* GaBN2 (Aem2), on the lattice of AlBN2: r2SCAN+rVV10 calculated band gap 3.1 eV
* copper trifluoride (C2/m, #12), +4.5% shear deformation between [010] and [001]: SOGGA11-X calculated band gap 5.6 eV
* caesium auride (Pm-3m, #221), at 8 GPa: PBE0@PBE calculated band gap 1.1 eV [measured: CsAu (Pm-3m) at ambient pressure: optical gap = 2.6 eV (optical absorption)]
* La2Cu2O5 (Pbam, #55), (001)-plane biaxial strain: +2.4%: HSE12s+SOC calculated band gap 0.0 eV
* TiMnTe4 (P-3m1), -1.5% biaxial strain in the (0001) plane: vdW-DF-cx calculated band gap 0.0 eV
* NbMo2Si3C6 (P3m1, #156): DFT-HSE06 calculated band gap 0.0 eV
* SiC2N4 (Pn-3m), +2% biaxial strain in the (001) plane: DFT-r2SCAN calculated band gap 4.8 eV
* Ba4TeSI2 (P-1, #2): DFT-HSE06 calculated band gap 0.0 eV
* FeNiCu2 (P4mm): DFT-HSE06 calculated band gap 0.0 eV
* C5H6N2O5 (P-1, #2), at 3 GPa: HSE06+D3(BJ) calculated band gap 3.5 eV
* Ru4Rh2NiAl7 (C2/m, #12), at 6 GPa: DFT-r2SCAN calculated band gap 0.0 eV
* C3H3IN2O3 (P2_1/m, #11), at 1.5 GPa: HSE06+D3(BJ) calculated band gap 3.7 eV